Calculated properties

the RPA on formation and cohesion (on PBEsol's orbitals) gives YRh₂Al₃ (P6/mmm) a formation energy in the random phase approximation of -0.87 eV/atom and a cohesive energy in the random-phase approximation of 4.95 eV/atom.
the RPA on formation and cohesion (on PBE's orbitals) predicts that Ca₂ZnN₂ (I4/mmm) has a formation energy in the random phase approximation of -0.75 eV/atom and a cohesive energy in the random-phase approximation of 3.50 eV/atom. In experiments on Ca2ZnN2 (I4/mmm), the formation enthalpy is -0.785 eV/atom (298 K, calorimetry).
the RPA on formation and cohesion (on PBEsol's orbitals) predicts that Mg₃CrN₄ (Pmn2₁) has a formation energy in the random phase approximation of -0.73 eV/atom and a cohesive energy in the random-phase approximation of 4.12 eV/atom.
the RPA on formation and cohesion (on PBEsol's orbitals) predicts that Rh₃Be₄ (R-3) has a formation energy in the random phase approximation of -0.63 eV/atom and a cohesive energy in the random-phase approximation of 4.77 eV/atom.
the RPA on formation and cohesion (on PBEsol's orbitals) predicts that YPtGe (I41md) has a formation energy in the random phase approximation of -1.09 eV/atom.
the RPA on formation and cohesion (on PBEsol's orbitals) predicts that YScPt₂ (Pmn2₁) has a formation energy in the random phase approximation of -1.27 eV/atom.
the RPA on formation and cohesion (on PBEsol's orbitals) predicts that Sc₂ZrAg (P4/mmm) (remark: from hcp Zr) has a formation energy in the random phase approximation of -0.14 eV/atom.
the RPA on formation and cohesion (on PBEsol's orbitals) predicts that MgZrAs₂ (R-3m) (remark: from hcp Zr and grey As) has a formation energy in the random phase approximation of -0.90 eV/atom.
the RPA on formation and cohesion (on PBEsol's orbitals) gives Ca₂CoNiSi₆ (Amm2) (remark: from ferromagnetic hcp Co) a formation energy in the random phase approximation of -0.40 eV/atom.
the RPA on formation and cohesion (on PBE's orbitals) predicts that CeNH (F-43m) has a formation energy in the random phase approximation of -1.10 eV/atom.
the RPA on formation and cohesion (on PBEsol's orbitals) predicts that CaAl2Ge2 (P-3m1) has a formation energy in the random phase approximation of -0.45 eV/atom and a cohesive energy in the random-phase approximation of 3.50 eV/atom.
the RPA on formation and cohesion (on PBEsol's orbitals) predicts that SrCuSb (P6₃/mmc) has a formation energy in the random phase approximation of -0.83 eV/atom and a cohesive energy in the random-phase approximation of 3.30 eV/atom.
the RPA on formation and cohesion (on PBEsol's orbitals) predicts that Sc₂PtSi (Amm2) has a formation energy in the random phase approximation of -1.03 eV/atom.
the RPA on formation and cohesion (on PBE's orbitals) gives tetragonal potassium azide a formation energy in the random phase approximation of -0.01 eV/atom and a cohesive energy in the random-phase approximation of 3.83 eV/atom. As measured, it has a formation enthalpy of -0.33 kcal/mol.
the RPA on formation and cohesion (on PBEsol's orbitals) predicts that RbAlO2 (I-42d) has a formation energy in the random phase approximation of -2.81 eV/atom and a cohesive energy in the random-phase approximation of 5.00 eV/atom.
the RPA on formation and cohesion (on PBEsol's orbitals) predicts that TiNi₆Al (P-6m2) (remark: from hcp Ti) has a formation energy in the random phase approximation of -0.39 eV/atom.